First-principles data

When CoAg4Cu3 (space group P3m1, no. 156) is calculated with DFT (PBEsol), the volume is 14 Å³/atom. We ran hybrid DFT (HSE06) on MgScZn (space group P4/nmm, no. 129) and found that its volume is 20 Å³/atom. When MnCr2O8 (space group P-3, no. 147) (spins parallel) is calculated with rev-vdW-DF2, the volume is 13 Å³/atom. When As2S2Se (space group R-3m) (+0.75% biaxial strain in the (0001) plane) is calculated with PET-MAD-S 1.6+D3(BJ) (machine-learned potential), the volume is 21 Å³/atom. When Zn2GeTe4 (space group I-42m) is calculated with DFT (r2SCAN), the volume is 31 Å³/atom. When ScSb3Se4TeS (space group Pm, no. 6) (at 4.5 GPa) is calculated with MACE-MPA-0+D3(BJ) (machine-learned potential), the volume is 24 Å³/atom. When Hf2Te3SCl4 (space group Cm) is calculated with r2SCAN+D3(BJ), the volume is 27 Å³/atom. Experiment gives unstrained CsPbCl3 (Pm-3m) a volume of 35.22 Å³/atom (diffraction). When cubic CsPbCl3 (space group Pm-3m, no. 221) (-1% biaxial strain in the (001) plane) is calculated with vdW-DF-C09, the volume is 35 Å³/atom. When SrGa2As2 (space group P63/mmc, no. 194) is calculated with optB88-vdW, the volume is 25 Å³/atom. We ran r2SCAN+rVV10 on SnSiC3 (space group R3m, no. 160) and found that its volume is 12 Å³/atom. When MnGaNO (space group Pca21, no. 29) is calculated with DFT (r2SCAN) (remark: not the ground state), the volume is 12 Å³/atom. We ran r2SCAN+rVV10 on InSnGaF6 (space group P3, no. 143) and found that its volume is 15 Å³/atom.